Calculated properties

crystal & symmetry & system & method & remark & volume per atom [Å³/atom] & experimental value \\
\hline
NiAl3 & Pmmm & +0.8% biaxial strain in the (001) plane & PBEsol & - & 13.9 & - \\
trigonal magnesium mercury beryllium telluride Mg2HgBeTe4 & P3m1 & - & WC & - & 30.8 & - \\
orthorhombic intermetallic MgIrCuZn & Pmmm & - & r2SCAN & - & 13.8 & - \\
tetragonal titanium oxide Ti4O5 & I4/m & +2% equibiaxial strain in (001) & HSE06 & - & 10.2 & - \\
tetragonal intermetallic Sc5FeAg4 & P4/mmm & - & MACE-MPA-0 (machine-learned potential) & - & 19.3 & - \\
trigonal RaSb2O6 & P-31m & - & PET-MAD-S 1.6 (machine-learned potential) & - & 16.5 & - \\
orthorhombic intermetallic Fe3Co2PdNi6 & Pmm2 & - & PBEsol & - & 11.0 & - \\
cubic lithium zinc titanium oxide Li2ZnTi3O8 & P213 & -0.8% equibiaxial strain in (001) & PET-MAD-S 1.6 (machine-learned potential) & - & 10.3 & - \\
monoclinic intermetallic Ru2CuAl6 & C2/c & under uniaxial strain of -1.5% in the [010] direction & r2SCAN & - & 16.4 & - \\
tetragonal intermetallic Mn2CoPd9 & I4/mmm & 56% unlike-species pairs, I4/mmm ordering & PBEsol & - & 14.1 & - \\
tetragonal intermetallic Mn4FePtCo4 & P4mm & - & HISS & doubtful & 14.4 & - \\
orthorhombic Ge2STe & Pmc21 & - & r2SCAN & doubtful: it relaxed to a cell whose proportions differ from the given one's by over 8% & 31.8 & - \\
monoclinic zirconium titanium germanide Zr2Ti3Ge4 & P21/c & +2.4% equibiaxial strain in (001) & PET-OMat-S (machine-learned potential) & - & 17.9 & - \\
triclinic SrCaP2Te3Se3 & P1 & - & rev-vdW-DF2 & - & 30.7 & - \\
Ca3Mg3In2Ga & P-62m & - & PBEsol & - & 25.6 & - \\
tetragonal yttrium bismuth sulfide Y4BiS3 & I4/mmm & - & LDA & - & 22.3 & - \\
tetragonal uranium gold carbide UAuC2 & P4/nmm & - & MACE-MPA-0 (machine-learned potential) & - & 14.4 & - \\
Ag & Pm-3n & - & rMS-RPBEl & - & 17.8 & Ag (Fm-3m): volume 17.06 Å³/atom (diffraction) \\
rhombohedral YLuAsSb & R3m & - & HSE06 & - & 26.3 & - \\
RuCoIr6 & P4/mmm & - & PBEsol & - & 13.5 & - \\
orthorhombic intermetallic Fe3Co & Immm & - & MACE-MPA-0 (machine-learned potential) & - & 11.8 & - \\
monoclinic zirconium molybdenum tungsten oxide ZrMoWO8 & Cm & at a pressure of 3 GPa & revTPSS & - & 13.8 & - \\
orthorhombic indium selenide In2Se & Pnnm & at a pressure of 4 GPa & r2SCAN & - & 25.8 & - \\
tetragonal intermetallic LuGa2Al2 & I4/mmm & +2% equibiaxial strain in (001) & CHGNet 0.3.0 (machine-learned potential) & - & 19.1 & - \\
hexagonal intermetallic MgZnPb & P63/mmc & - & LDA & - & 21.0 & - \\
tetragonal intermetallic MnFe4Co2Pd & I4/mmm & - & HSE06 & - & 13.1 & - \\
monoclinic AuSi4Sb2 & C2/m & - & PET-OMAD-S (machine-learned potential) & - & 21.0 & - \\
orthorhombic SiSSe & Pmm2 & - & r2SCAN+D3(BJ) & - & 22.8 & - \\
tetragonal ZnAuAgSiSe4 & I-4 & - & r2SCAN & - & 24.0 & - \\
tetragonal indium bismuth selenide In2BiSe & P4/mmm & - & r2SCAN+SOC & - & 28.2 & - \\
tetragonal calcium platinum zinc silicide CaPt2ZnSi & P4/nmm & - & HSE06 & - & 18.0 & - \\
rhombohedral Zn2Pb5Se2Te5 & R3m & - & GFN1-xTB (tight binding) & - & 27.4 & - \\